Simulation summary

Sc2InN3 (I4/mmm) was studied in B3LYP, where its calculated minimum direct band gap equals 2.071 eV.

NaSnAs (R3m) was studied in PBEsol0, where its calculated minimum direct band gap equals 1.684 eV. Measurements on NaSnAs (P63mc) find a smallest direct gap of 0.76 eV (powder, diffuse reflectance).

Within N12, HgPbS2 (P-4m2) (pressurized to 0.5 GPa) is found to have a calculated minimum direct band gap of 1.180 eV.

WO3 (P-421m) was studied in HISS, where its calculated minimum direct band gap equals 3.216 eV. Experiment gives WO3 (P21/c) a smallest direct gap of 3.5 eV (direct optical gap, photoelectrochemical).

BaSiN2 (I-42d) was studied in QSGW, where its calculated minimum direct band gap equals 4.366 eV. Experimentally, BaSiN2 (Cmce) has an optical gap of 4.1 eV (roughly, at an unstated temperature).

Al4GaNAs4 (I-4) was studied in r²SCANh, where its calculated minimum direct band gap equals 2.183 eV.

Within hybrid DFT (HSE06), Zn2Ge2P3Sb (C2) (-3.6% [010] uniaxial strain) is found to have a calculated minimum direct band gap of 1.351 eV, an E(ε) − E(0) of 7.427 meV atom⁻¹ and a stress along the uniaxial loading direction (positive for tension) of -2.904 GPa.

Within AK13, Ga7P4As2Sb (R3m) is found to have a calculated minimum direct band gap of 0.614 eV.

Al4GaP4As (Imm2) was studied in DD-r²SCANH, where its calculated minimum direct band gap equals 2.564 eV.

Within hybrid DFT (HSE06), Rb2AuH5 (I4mm) (ε_biax = +1.2% in the (001) plane) is found to have a calculated minimum direct band gap of 2.602 eV, an E(ε) − E(0) of 0.392 meV atom⁻¹ and an avg. in-plane stress (+ = tension) of 0.255 GPa.

BaSrCa2P2O (I4mm) (+1% uniaxial strain along [001], other dimensions held) was studied in hybrid DFT (HSE06), where its calculated minimum direct band gap equals 1.512 eV, its E(ε) − E(0) equals 0.684 meV atom⁻¹ and its stress along the uniaxial loading direction (positive for tension) equals 0.871 GPa.

InAlN2 (P3m1) (at 4 GPa) was studied in hybrid DFT (HSE06), where its calculated minimum direct band gap equals 2.174 eV. Experimentally, Al0.5In0.5N (alloy, wurtzite, P63mc) has an optical gap of 2.56 eV (film, sputtered on sapphire, degenerate n-type 10^20-10^21 cm-3, Burstein-Moss shifted).